Computed values

[r2SCAN meta-GGA] Ti-V-Mn-Co compound Ti2V2Mn3Co (R-3m), (11-20) facet: E_vac − EF = 4.38 eV
[r2SCAN meta-GGA] calcium titanium technetium oxide Ca7Ti8TcO24 (Pmm2): largest atomic magnetic moment = 2.34 Bohr magnetons, magnetization = 0.08 T
[r2SCAN meta-GGA] strontium calcium cadmium oxide SrCa3CdO5 (Cm): volume = 14.3 Å³/atom
[r2SCAN meta-GGA] lanthanum dicyanamide (LaC6N9) (Cmcm): ρ = 2.31 g/cm³, decomposition energy (negative if stable) = 279 meV atom⁻¹, cohesive energy = 5.84 eV atom⁻¹
[DFT (PBEsol)] GaHf3B3Sb2 (P321): magnetization M = 0.00 μB per atom
[r2SCAN meta-GGA] Sc-Ag-Ga compound Sc2AgGa (Fm-3m), (3 3 1) facet: E_vac − EF = 3.57 eV
[r2SCAN meta-GGA] V6Hf2Co2TlNa5O24 (C2): ΔG_OH* = -1.32 eV, free energy change from *OH to *O = 0.90 eV, abs(ΔG_O* − ΔG_OH* − 1.6 eV) = 0.70 eV
[HSE06 hybrid DFT] vanadium pentoxide (V2O5) (I4/m): calculated lowest direct bandgap = 3.48 eV; vs expt.: V2O5 (Pmmn): smallest direct gap 2.3 eV (powder, diffuse reflectance)
[r2SCAN meta-GGA] Ga6Sb4O15 (P6_3mc): ρ = 5.61 g/cm³, cohesive energy = 4.53 eV atom⁻¹
[HSE06+D3] zinc gold oxide ZnAu2O4 (I4_1/amd): volume = 13.8 Å³/atom
[r2SCAN meta-GGA] Hf7GdO15F (P1): bulk modulus = 199 GPa
[r2SCAN meta-GGA] Al2SiSe (R32), (01-11) facet: surface energy per unit area = 0.48 J/m²
[r2SCAN meta-GGA] tantalum niobium nitride Ta7Nb12N20 (P-6m2): volume = 10.8 Å³/atom
[r²SCAN+rVV10, against HSE06's band edges] magnesium hafnium tin iodide Mg3HfSn4I18 (C2), In_Sn (remark: relaxed again to a c axis 10% shorter than its try's): trap depth of the deepest defect level, relative to the nearest band edge = 1.01 eV, depth of the donor charge transition level from the CBM = 1.28 eV, EA − EV = 1.01 eV
[r²SCAN+rVV10] cadmium zinc tin nitride CdZnSn2N4 (Pmn2_1): volume = 14.3 Å³/atom
[r2SCAN meta-GGA] NbAl2Mg2LiSi2O12 (P2_1): modulus of elasticity in shear = 53 GPa, E = 124 GPa